First-principles data

YAgSeS (space group P3m1, no. 156), +1% biaxial strain in the (0001) plane, other dimensions held / MS-B86bl / theoretical bandgap: 1.91 eV
Sn5Ge4C3 (space group P3m1) / PBEsol / theoretical bandgap: 0.00 eV
alpha-zirconium, +3% shear strain between [11-20] and [0001] / SCAN+rVV10 / theoretical bandgap: 0.00 eV [measured: unstrained Zr (P63/mmc): band gap = 0 eV (a metal, no gap)]
ordered AlP₀.₇₅As₀.₂₅ (space group Amm2, no. 38), -1.5% biaxial strain in the (010) plane / HSE06 / theoretical bandgap: 1.92 eV
BeZnSe₂ (space group P4̄m2, no. 115), -1% uniaxial strain along [001] / B1WC / theoretical bandgap: 3.40 eV
B11 TiCu, +2.4% biaxial strain in the (100) plane / HSE06 / theoretical bandgap: 0.00 eV
ordered Sn₁.₅Ge₀.₅C (space group Cm, no. 8) / HSE06 / theoretical bandgap: 0.00 eV
CsLiS (space group R-3m) / HSE06 / theoretical bandgap: 1.88 eV
Ge₃Se₄O₂ (space group P1, no. 1), -1.2% biaxial strain in the (010) plane / GW (G0W0@r2SCAN) / theoretical bandgap: 2.65 eV
AgCuHgGeSe₄ (space group I4̄, no. 82), +1% biaxial strain in the (100) plane, other dimensions held / HSE06 / theoretical bandgap: 0.37 eV
InAl₄PAs₄ (space group R3m, no. 160), +1.5% uniaxial strain along [0001], other dimensions held / r2SCAN / theoretical bandgap: 1.18 eV
CdMg₄S₂Te₃ (space group Cm, no. 8) / WC / theoretical bandgap: 1.43 eV
C40 vanadium disilicide (space group P6₂22, no. 180), +2% biaxial strain in the (11-20) plane, other dimensions held / HSE06 / theoretical bandgap: 0.00 eV [measured: unstrained VSi2 (P6222): band gap = 0 eV (a metal, no gap)]
Pd3Cu2AuIn6 (space group R-3) / r2SCAN / theoretical bandgap: 0.00 eV
TiWS₂Te₂ (space group P6̄m2, no. 187), +2% uniaxial strain along [11-20] / rVV10 / theoretical bandgap: 0.00 eV
LuIn₂GaO₆ (space group P6̄m2, no. 187) / HSE06 / theoretical bandgap: 3.18 eV